Computed values

compound & symmetry & system & functional & remark & result & measured \\
\hline
Ti$_{9}$W$_{9}$Re$_{8}$Tc$_{6}$ & Fm$\bar{3}$m, cubic & (311) slab & PBEsol & - & surface energy γ 3.59 J m-2 & - \\
ZnBeAlPN4 & I-4 & - & r2SCAN & - & ΔH$_{f}$ -1.05 eV per atom & - \\
tetragonal BaTiN2 & P4/nmm & (001) surface & r2SCAN & - & ionization potential (IP) 1.78 eV & - \\
alpha-ThSi2-type lanthanum disilicide & - & - & r2SCAN & - & modulus of rigidity 42 GPa; modulus of elasticity in tension 107 GPa & - \\
TeO3 & R-3c & - & HSE06 & or more & min[E$_{CB2}$(k) − E$_{CB1}$(k)] for k near the CBM (HSE06) 3 eV & - \\
garnet-type Li$_{3}$La$_{3}$Te$_{2}$O$_{12}$ & - & - & HSE06 & - & atomic volume 12.9 Å³ per atom & - \\
Cs8Ta5V3N16 & P-43m & - & r2SCAN & - & atomic volume 20.4 Å³ per atom & - \\
MgPtGa$_{2}$ & Cmcm, orthorhombic & - & r2SCAN & - & B$_{0}$ 106 GPa & - \\
Co$_{4}$Ge$_{3}$As & Pmn2$_{1}$, orthorhombic & (011) slab & r2SCAN & - & surface energy γ 1.66 J m-2 & - \\
BaIn2SiTeS5 & P31 & - & HSE06+D3 & - & calculated direct band gap 2.62 eV; calculated electronic band gap E$_{g}$ with SOC included 2.59 eV; mass density 4.41 g cm⁻³; energy above the lowest-energy combination of other phases 52 meV/atom & - \\
PbSn9O20 & P2/m & - & G0W0 from r²SCAN & - & quasi-particle gap from single-shot GW 2.86 eV & - \\
HfGe$_{2}$ (hafnium digermanide) & Amm2, orthorhombic & - & r2SCAN & - & atomic volume 18.0 Å³ per atom & HfGe2 (Cmcm): volume 18.03 Å³/atom (diffraction) \\
ZrRh$_{3}$Au$_{2}$ & P$\bar{3}$m1, trigonal & - & r2SCAN & - & modulus of rigidity 45 GPa; modulus of elasticity in tension 125 GPa & - \\
AgIn$_{2}$O$_{4}$ & Fd$\bar{3}$m, cubic & neutral oxygen vacancy & r2SCAN & - & change in net magnetic moment per vacancy -2 μ_B & - \\
Ti2Al3 & C2/m & (11-2) surface & PBEsol & - & workfunction 4.42 eV & - \\
ThAs$_{2}$ (thorium diarsenide) & P2$_{1}$/m, monoclinic & (001) slab & r2SCAN & on (001), N next to Th, H to As and Th & r2SCAN activation energy for dissociation of adsorbed NH$_{3}$ 1.46 eV; dissociative adsorption barrier of gas-phase NH$_{3}$ (r2SCAN) 0.46 eV; r2SCAN transition-state energy for NH$_{3}$ dissociation 0.46 eV & - \\